Within GGA-PBEsol, InCa2PN4 in #31 is found to have a volume of 14.2 Å³ per atom.
Nb3Se2Te4 in #156 (at 4 GPa) was studied in rVV10, where its volume equals 24.7 Å³ per atom.
W2MoN6 in #21 (at 0.5 GPa) was studied in optB88-vdW, where its volume equals 20.9 Å³ per atom.
Within HSE06 hybrid DFT, AgBaGe3 in #107 is found to have a volume of 23.0 Å³ per atom.
Sn2Zn2As3Sb in #5 (-0.8% biaxial strain in the (001) plane) was studied in SG4, where its volume equals 26.1 Å³ per atom.
Within HSE06 hybrid DFT, Ba2Cd in C2/m is found to have a volume of 48.1 Å³ per atom. Experiment gives Ba2Cd (I4/mmm) a volume of 46.23 Å³/atom (diffraction).
Within r2SCAN meta-GGA, IrKTe2 in #164 is found to have a volume of 28.3 Å³ per atom.
Within r2SCAN meta-GGA, SrCaPd2Au8 in Imm2 is found to have a volume of 20.4 Å³ per atom.
Na2SrSnBr6 in R3 was studied in r2SCAN meta-GGA, where its volume equals 33.2 Å³ per atom.
Within GGA-PBEsol, TaCu3S2Te2 in #35 (at 4 GPa) is found to have a volume of 20.8 Å³ per atom.
LuSbS in I4/mmm was studied in r2SCAN meta-GGA, where its volume equals 23.1 Å³ per atom.
Within SevenNet-0 (machine-learned potential), Cd2Mg4TeSe5 in #1 is found to have a volume of 28.9 Å³ per atom.
Within GGA-PBEsol, wurtzite BP in P63mc (-0.8% uniaxial strain along [0001]) is found to have a volume of 11.5 Å³ per atom. As measured, unstrained BP (F-43m) has a volume of 11.77 Å³/atom (diffraction).
Within PET-MAD-S 1.6 (machine-learned potential), SrN6 in Fddd (at 5 GPa) is found to have a volume of 13.5 Å³ per atom.
Within r2SCAN meta-GGA, Zn2NaRbP2 in #99 is found to have a volume of 22.8 Å³ per atom.
Within r2SCAN meta-GGA, Pd5Ru in #189 is found to have a volume of 14.7 Å³ per atom.
Within GGA-PBEsol, TaPt8 in I4/mmm is found to have a volume of 15.2 Å³ per atom.
Within GFN1-xTB (tight binding), GeSi7C2 in #160 (-3% biaxial strain in the (0001) plane) is found to have a volume of 17.2 Å³ per atom.
AgSbS in #12 (at 3 GPa) was studied in HSEsol, where its volume equals 21.6 Å³ per atom.
InWTaC in #187 was studied in rev-vdW-DF2, where its volume equals 15.2 Å³ per atom.
In4SeS3 in #6 was studied in r2SCAN+D3(BJ), where its volume equals 27.3 Å³ per atom.
MgSnF6 in C2/m was studied in r2SCAN meta-GGA, where its volume equals 14.2 Å³ per atom.
Within GGA-PBEsol, Ga2AlN3 in I-4m2 (at 7.5 GPa) is found to have a volume of 10.7 Å³ per atom.
Within vdW-DF2, MgSb2F12 in P-1 is found to have a volume of 13.8 Å³ per atom.
Within SG4, Pt in #63 is found to have a volume of 15.1 Å³ per atom. Measurements on Pt (Fm-3m) find a volume of 15.08 Å³/atom (diffraction).
InBi in P4/nmm was studied in PET-OMat-S (machine-learned potential), where its volume equals 31.4 Å³ per atom. In the lab, it shows a volume of 29.88 Å³/atom (diffraction).
Within GGA-PBEsol, wolframite TaInO4 (+0.5% biaxial strain in the (001) plane) is found to have a volume of 12.1 Å³ per atom. Experiment gives unstrained TaInO4 (P2/c) a volume of 11.98 Å³/atom (diffraction).
Within rVV10, PtTeSe in #10 is found to have a volume of 24.3 Å³ per atom.
ScAlO3 in #11 was studied in PET-OMat-S (machine-learned potential), where its volume equals 11.1 Å³ per atom. In experiments on ScAlO3 (Pnma), the volume is 9.30 Å³/atom (diffraction).
GaAg2LaS4 in #82 was studied in MACE-MPA-0 (machine-learned potential), where its volume equals 25.6 Å³ per atom.
AlMo in #65 was studied in MS1, where its volume equals 15.1 Å³ per atom.
Pt2ZrSSe5 in #8 was studied in rVV10, where its volume equals 22.9 Å³ per atom.